First-principles data

Task: estimate the GGA-PBEsol result for the (10-10) surface of Pb6S5Se [P-3m1] (7.3 Å film).
Answer: ionization energy 5.11 eV

Q: What does DFT-LDA give for the (11-20) surface of SnSi2Ge3 [P3m1] (8.2 Å film, hydrogen-capped)?
A: The ionization energy is 4.40 eV.

Task: estimate the r²SCAN result for the (11-20) surface of Ge2SiC [P3m1] (8.8 Å film).
Answer: ionization energy 4.64 eV

Task: estimate the HSE06@PBE result for a 2D slab of InNbP2Br2 [Pm] (layer number N = 1).
Answer: ionization energy 5.99 eV

Task: estimate the revTPSS result for the (110) ordered Al0.5In0.5N surface [P4/mmm] (6.6 Å thick film).
Answer: ionization energy 3.58 eV

Task: estimate the GGA-PBEsol result for the (110) surface of diamond cubic Si [Fd-3m] (15.5 Å film, hydrogen-capped).
Answer: ionization energy 4.62 eV

Task: estimate the rSCAN result for a 2D slab of ordered W0.5Mo0.5Te2 [Pmma] (2L).
Answer: ionization energy 4.92 eV

Task: estimate the rVV10 result for a 2D slab of Bi2Sb2SeTe5 [Pm] (2L) (remark: doubtful).
Answer: ionization energy 5.08 eV

Experiment gives AlN (P63mc) an ionisation energy of 9.5 eV (air-exposed epitaxial film, unchanged after sputter and anneal, synchrotron ARUPS).
Task: estimate the GGA-PBEsol result for the (110) surface of AlN (aluminum nitride) [Fm-3m] (21.5 Å thick film).
Answer: ionization energy 4.58 eV

Task: estimate the GGA-PBEsol result for the (11-20) surface of CuPt-ordered Ga2AsSb [R3m] (4.2 Å film).
Answer: ionization energy 5.03 eV

Task: estimate the GGA-PBE result for the (100) surface of GeSiO4 [Cmmm] (15.3 Å film).
Answer: ionization energy 7.93 eV

Task: estimate the PBE0@PBE result for the (010) ordered Cd0.5Zn0.5Se surface [Cm] (4.1 Å thick film).
Answer: ionization energy 6.98 eV

Task: estimate the GGA-PBEsol result for the (11-20) ordered Mg0.5Hg0.5Se surface [R3m] (4.3 Å thick film).
Answer: ionization energy 5.87 eV

Task: estimate the DFT-LDA result for a 2D slab of AlGa5Te3Se3 (remark: doubtful).
Answer: ionization energy 5.16 eV

Measurements on the (110) surface of GaAs (F-43m) find an ionisation energy of 5.47 eV ((110) face).
Task: estimate the PBE+D3(BJ) result for the (110) zinc blende gallium arsenide surface (4.0 Å thick film).
Answer: ionization energy 5.18 eV

Q: What does revPBE give for a film, in (100) orientation, of CsHF2 (cesium bifluoride) (slab thickness of about 9 Å, surface indexed in the ordered cell)?
A: The ionization energy is 7.30 eV.

Experiment gives GaSe (P-6m2) an ionisation energy of 5.4 eV (ultraviolet photoemission in ultrahigh vacuum).
Q: What does r2SCAN+D3(BJ) give for a sheet of GaSe [P-6m2] (2 layers)?
A: The ionization energy is 5.70 eV.

Q: What does LAK give for the (100) Ag2GeS3 surface [Cmc21] (5.8 Å thick film)?
A: The ionization energy is 5.90 eV.

Q: What does HSEsol give for a 2D slab of Bi3SbAs2Se3Te6 (remark: doubtful)?
A: The ionization energy is 5.86 eV.

Q: What does GGA-PBE give for the (100) polar orthorhombic hafnium oxide surface [Pca21] (7.8 Å thick film)?
A: The ionization energy is 7.27 eV.

Task: estimate the GGA-PBE result for a 2D slab of Sc2Ge2S5.
Answer: ionization energy 6.08 eV

Task: estimate the GGA-PBE result for the (0001) hexagonal germanium dioxide surface (9.6 Å thick film).
Answer: ionization energy 8.26 eV

Task: estimate the GGA-PBE result for the (10-11) surface of Ta2VN3 [P-62m] (4.8 Å film).
Answer: ionization energy 3.98 eV

Task: estimate the WC result for the (001) ordered Hf0.5Zr0.5O2 surface [P21] (10.4 Å thick film).
Answer: ionization energy 4.31 eV